First-principles data

## Hf2CSe (space group P63/mmc)
PBEsol results
resistivity at 300 K: 13.1 μΩ cm

## tetragonal Ru$_2$SrAs$_2$ (space group #139)
PBEsol results
resistivity at 300 K: 37.5 μΩ cm

## Ba2GaSi3 (space group P3m1)
PBEsol results
resistivity at 300 K: 53.3 μΩ cm

## tetragonal Ru$_2$LaGeSi (space group #107)
r2SCAN results
resistivity at 300 K: 18.1 μΩ cm

## NiAs-type IrSb
r2SCAN results
resistivity at 300 K: 22.8 μΩ cm

## TiP-type zirconium monoarsenide
r2SCAN results
resistivity at 300 K: 37.0 μΩ cm
experimental value: resistivity 393 μΩ cm (powder, 300 K, four-lead)

## hexagonal TlPd (space group #191)
r2SCAN results
resistivity at 300 K: 18.1 μΩ cm

## tetragonal Ga$_3$Zr (space group #139)
r2SCAN results
resistivity at 300 K: 13.8 μΩ cm

## YSn2 (space group Cmcm)
PBEsol results
resistivity at 300 K: 19.1 μΩ cm

## tetragonal InAg$_5$Li$_2$ (space group #123)
PBEsol results
resistivity at 300 K: 5.1 μΩ cm

## tetragonal Mg$_3$SrSi (space group #129)
r2SCAN results
resistivity at 300 K: 22.8 μΩ cm

## tetragonal YTe$_2$ (space group #129)
PBEsol results
resistivity at 300 K: 29.1 μΩ cm

## rhombohedral PtTe (space group #166)
r2SCAN results
resistivity at 300 K: 13.2 μΩ cm

## tetragonal SnAg$_2$BaGe (space group #107)
r2SCAN results
resistivity at 300 K: 17.1 μΩ cm

## NiAs-type cobalt monoantimonide
PBEsol results
resistivity at 300 K: 10.4 μΩ cm

## rhombohedral HfScC$_2$ (space group #166)
PBEsol results
resistivity at 300 K: 7.8 μΩ cm

## trigonal AuLaGeH (space group #164)
r2SCAN results
resistivity at 300 K: 78.0 μΩ cm

## tetragonal PdLiH (space group #123)
r2SCAN results
resistivity at 300 K: 10.6 μΩ cm

## Zr6RuTe2 (space group P-62m)
PBEsol results
resistivity at 300 K: 55.3 μΩ cm

## trigonal NaC$_3$ (space group #164)
PBEsol results
resistivity at 300 K: 11.7 μΩ cm

## tetragonal Pd$_2$LiH (space group #139)
r2SCAN results
resistivity at 300 K: 4.4 μΩ cm

## orthorhombic Ga$_2$Mg (space group #74)
PBEsol results
resistivity at 300 K: 18.2 μΩ cm

## hexagonal thorium monotelluride (ThTe) (space group #194)
PBEsol results
resistivity at 300 K: 21.1 μΩ cm

## hexagonal OsZr$_6$Sb$_2$ (space group #189)
r2SCAN results
resistivity at 300 K: 151.3 μΩ cm